Within r²SCAN, a (010) film of TiPtSi2 (about 9 Å thick (on the ordered crystal's own axes)) is found to have a work function φ of 4.84 eV.
Within PBE+D3(BJ), a two-dimensional (2D) nanosheet of rhombohedral ReSSe in R3m (5L) (remark: doubtful) is found to have a work function φ of 4.18 eV.
Within PBEsol, the (10-10) facet of trigonal HfZr₂N₃ in P-3m1 (thickness t = 8.3 Å) is found to have a work function φ of 3.79 eV.
Within PBEsol, the (0001) facet of dhcp Co in P6₃/mmc (thickness t = 6.0 Å) is found to have a work function φ of 5.13 eV. As measured, Co (hcp, P63/mmc) has a work function of 5.1 eV ((0001) face, 300 K, photoemission).
Within PBEsol, a (001) surface slab of In₂Sn (thickness ≈ 7 Å, indexed as {110} in the underlying tetragonal cell, Cd substituted for the outermost In) is found to have a work function φ of 4.24 eV.
The (100) facet of tetragonal PdPb₂ in I4/mcm (thickness t = 10.5 Å) was studied in LDA, where its work function φ equals 4.17 eV.
The (11-20) facet of CdI2-type PdTe₂ (thickness t = 4.0 Å) was studied in PBE, where its work function φ equals 3.80 eV.
The (11-20) facet of trigonal TaWN₂ in P3m1 (thickness t = 9.1 Å) was studied in PBEsol, where its work function φ equals 4.25 eV.
Within PBE, the (100) facet of orthorhombic Co₃Pd in Imm2 (thickness t = 7.7 Å) is found to have a work function φ of 4.13 eV.
A sheet of ZrTiSe4 in P2/m (2 layers) was studied in vdW-DF-C09 (remark: doubtful), where its work function φ equals 5.43 eV.
The (11-20) facet of rhombohedral NiAl₆ in R-3m (thickness t = 4.2 Å) was studied in PBEsol, where its work function φ equals 4.34 eV.
The (110) facet of orthorhombic Fe₂CoNi in Pmmm (thickness t = 8.1 Å) was studied in PBEsol, where its work function φ equals 5.04 eV.
Within PBEsol, the (100) facet of monoclinic Sc₄InN₅ in C2/m (thickness t = 13.8 Å) is found to have a work function φ of 3.47 eV.
Within LDA, the (111) facet of cubic PdMg₃ in Pm-3m (thickness t = 9.6 Å) is found to have a work function φ of 3.75 eV.
Within r²SCAN, the (10-11) facet of 3R-CaSi₂ (thickness t = 16.1 Å) is found to have a work function φ of 3.92 eV.
The (11-20) facet of rhombohedral RhPt in R-3m (thickness t = 6.9 Å) was studied in PBE, where its work function φ equals 4.91 eV.
The (11-20) facet of hexagonal AgIn in P-6m2 (thickness t = 8.1 Å) was studied in WC, where its work function φ equals 4.06 eV.
The (110) facet of cubic Mg₂AuCd in Fm-3m (thickness t = 7.1 Å) was studied in PBE+D3(BJ), where its work function φ equals 4.04 eV.
A (0001) surface slab of Fe₃Sn (thickness ~8 Å, Ge replacing the outermost Sn atoms) was studied in optB88-vdW, where its work function φ equals 4.52 eV.
Within PBE, the point defect Sb_Ta in a sheet of TaSe₂ (dopant: Sb, 25%) (remark: doubtful) is found to have a work function φ of 5.52 eV.
The (11-20) facet of trigonal PdTeSe in P3m1 (thickness t = 5.8 Å) was studied in PBEsol, where its work function φ equals 4.97 eV.
Within r²SCAN, a (110) surface slab of KHg₂ (around 11 Å in thickness) is found to have a work function φ of 2.70 eV.
Within PBEsol, the (001) facet of monoclinic Pt₃Ag₂ in C2/m (thickness t = 9.0 Å) is found to have a work function φ of 4.53 eV.
Within LDA, the (10-10) surface of YTaC2 in R-3m (4.7 Å film) is found to have a work function φ of 4.17 eV.
The (001) facet of cubic BaPtAs in P2₁3 (thickness t = 6.7 Å) was studied in BLYP, where its work function φ equals 2.71 eV.
Within LDA+U, the point defect Fe_Ru in a sheet of RuOCl₂ (with 11.1% iron and -1% equibiaxial strain in the sheet plane) (remark: doubtful: the k-mesh, or the interpolation on it, may be too coarse) is found to have a work function φ of 6.23 eV.
A (111) surface slab of YIn₃ (around 11 Å in thickness) was studied in PBE, where its work function φ equals 3.94 eV.
Within LAK, the point defect Bi_S⁰ (next to 3 Bi, 2 In and 1 Sb) in a sheet of Bi₂InSbS₂Te₄ (20-site supercell) (remark: doubtful) is found to have a work function φ of 4.95 eV.
The (11-20) surface of hcp Ru in P63/mmc (8.2 Å film) was studied in PBE, where its work function φ equals 4.41 eV. When Ru (hexagonal close packed, P63/mmc) is measured, the work function is 4.71 eV.
The (100) facet of tetragonal KNi₂Se₂ in I4/mmm (thickness t = 7.8 Å) was studied in PBEsol, where its work function φ equals 3.84 eV.
Within PBEsol, the (100) facet of tetragonal NiSi₂ in I4/mcm (thickness t = 11.0 Å) is found to have a work function φ of 4.97 eV. Experimentally, NiSi2 (Fm-3m) has a work function of 5.03 eV.
Within AM05, the (010) facet of orthorhombic HfTiSi₄ in Amm2 (thickness t = 7.2 Å) is found to have a work function φ of 4.22 eV.